formula & space group & system & lab value & functional & remark & maximum zone-center phonon frequency (no LO-TO splitting) [cm^-1] \\
\hline
wurtzite InP & P63mc & - & InP (F-43m): highest zone-centre phonon = 304 cm⁻¹ (at room temperature, by Raman scattering, on a single crystal) & GFN1-xTB (tight binding) & without LO-TO splitting & 336 \\
Sc2InAl2N5 & R-3m & - & - & PET-MAD-S 1.6 (machine-learned potential) & without LO-TO splitting & 728 \\
Ba2AlAu & P3m1 & - & - & GGA-PBEsol & without LO-TO splitting & 227 \\
InAlAgLa & F$\bar{4}$3m & - & - & MACE-MPA-0 (machine-learned potential) & without LO-TO splitting & 202 \\
tetragonal BaO$_{2}$ & I4/mmm & -4.5% biaxial strain in the (110) plane & unstrained BaO2 (I4/mmm): highest zone-centre phonon = 843 cm⁻¹ (powder, Raman) & GGA-PBEsol & without LO-TO splitting & 958 \\
NOClF$_{4}$ & I4cm & at 4.5 GPa & - & r2SCAN+D3(BJ) & without LO-TO splitting & 2299 \\
CdMgSSe & P3m1 & +2% biaxial strain in the (0001) plane & - & r²SCAN & without LO-TO splitting & 325 \\
ZnHg3S3Se & R3m & - & - & r²SCAN & without LO-TO splitting & 312 \\
InSbO$_{2}$ & R$\bar{3}$m & - & - & SG4 & without LO-TO splitting & 514 \\
RuMnSrP$_{2}$ & I$\bar{4}$m2 & - & - & r²SCAN & not the ground state; doubtful: it relaxed to a cell whose proportions differ from the given one's by over 8%; without LO-TO splitting & 348 \\
AlIn$_{6}$N$_{7}$ & I$\bar{4}$m2 & - & - & PET-MAD-S 1.6 (machine-learned potential) & without LO-TO splitting & 656 \\
In$_{2}$ScKBr$_{6}$ & R3 & - & - & PET-OMat-S (machine-learned potential) & without LO-TO splitting & 213 \\